The (111) surface of ceria (CeO2) (6.2 Å film) was studied in HSE06, where its ionisation energy equals 7.14 eV. In experiments on CeO2 (Fm-3m), the ionisation energy is 7.55 eV (film, (111) face, photoelectron spectroscopy).